DFT results

Within HSE03, beta-WB (Cmcm) (+1.2% biaxial strain in the (001) plane) is found to have a mean atomic volume of 10.4 A^3/atom. Experiment gives unstrained WB (I41/amd) a volume of 10.27 Å³/atom (diffraction).
HgIn4Sb4Te (R3m, rhombohedral) was studied in MACE-MPA-0 (machine-learned potential), where its heat of formation equals -0.13 eV atom⁻¹.
Within r²SCAN, SnCl2F (I4/mmm, tetragonal) (2 GPa) is found to have a mean atomic volume of 28.2 A^3/atom.
Within r²SCAN, NbPt2Se4STe (Cm) is found to have a mean atomic volume of 23.0 A^3/atom.
W2MoSe4Te2 (P3m1, trigonal) was studied in PBEsol+DMFT, where its largest long-lived d-shell local moment in the paramagnetic state equals 0.000 μ_B and its largest unscreened (instantaneous) d-shell local moment equals 1.765 μ_B.
Within HSE, Nb5Pt2 (I4/mmm, tetragonal) is found to have a mean atomic volume of 17.2 A^3/atom.
Within DFT-LDA, PdS2 (palladium disulfide) (Pnnm, orthorhombic) (under biaxial strain of +3.6% in the (100) plane, other dimensions fixed) is found to have a D(E) averaged from about 0.2 eV below to about 0.2 eV above E_F of 0.556 states/eV per atom.
Within HSE, CdFe2O4 (cadmium iron oxide) (Imma, orthorhombic) is found to have a D_calc of 5.870 g cm⁻³, a mean NN distance of 1.963 Å, a unit-cell edge length a of 6.064 Å, a unit-cell parameter b of 6.156 Å, a unit cell dimension c of 8.733 Å and an avg. NN distance at the Cd site (6 neighbors) of 2.248 Å. Measurements on CdFe2O4 (spinel, Fd-3m) find a density of 5.76 g/cm³ (X-ray density).
Within v2-sregTM, MnRhCoGe (F-43m, cubic) (uniaxial [111] strain of -1%) is found to have a calculated bandgap of 0.00 eV.
La2Sb2O4I3Br (I4mm, tetragonal) was studied in DSH, where its calculated E_g (direct) equals 2.949 eV.
Cu9Zn2Ge (P4/mmm, tetragonal) was studied in MS0, where its mean atomic volume equals 11.8 A^3/atom.
Within r2SCAN50, MgNiSn2O6 (R3, rhombohedral) (ferromagnetic order) is found to have a calculated bandgap of 7.81 eV.
Within PBEsol+D3(BJ), Ga2AlNAs2 (P-3m1, trigonal) (lattice parameters set to In2AlNAs2 values) is found to have a D(E) averaged from about 0.2 eV below to about 0.2 eV above E_F of 0.419 states/eV per atom.
SnMoTe4 (Cm, monoclinic) was studied in HSE (remark: doubtful: it includes the strain energy of another functional's geometry), where its heat of formation equals -0.03 eV atom⁻¹.
Within SCAN+rVV10, Ce2Co2SnGeH2 (P4mm, tetragonal) is found to have a D(E) averaged from about 0.2 eV below to about 0.2 eV above E_F of 0.949 states/eV per atom.
Zr3Pt2S7Se3 (P3m1, trigonal) was studied in rev-vdW-DF2, where its heat of formation equals -1.14 eV atom⁻¹.
K3NbSe2Te2 (Fmm2, orthorhombic) was studied in HSE, where its heat of formation equals -1.07 eV atom⁻¹.
TaSnSe2 (P63/mmc, hexagonal) was studied in AM05, where its mean atomic volume equals 22.9 A^3/atom.
Within MACE-MPA-0 (machine-learned potential), FePtCuNi2 (Pm, monoclinic) (Pm configuration, 47% heteroatomic pairs) is found to have a mean atomic volume of 12.6 A^3/atom.
Within HSE, CaPdBN (P4/nmm, tetragonal) ((110) in-plane biaxial strain of +2%) (remark: doubtful) is found to have an energy difference ΔE with respect to the unstrained lattice of 8.396 meV atom⁻¹.
Within HSE06+D3, LaZnGeI (R-3m, rhombohedral) is found to have a mean atomic volume of 29.5 A^3/atom.
Within GGA-PBEsol, Co4AsP3S4 (Cm) is found to have a mean atomic volume of 13.4 A^3/atom.
Within optB88-vdW, Nb8Re (I4/mmm, tetragonal) (8 GPa) is found to have a D(E) averaged from about 0.2 eV below to about 0.2 eV above E_F of 1.064 states/eV per atom.
Within HSE, SrAg2SnS3Se (P1, triclinic) (uniaxial [010] strain of -0.75%) is found to have a calculated bandgap of 1.10 eV.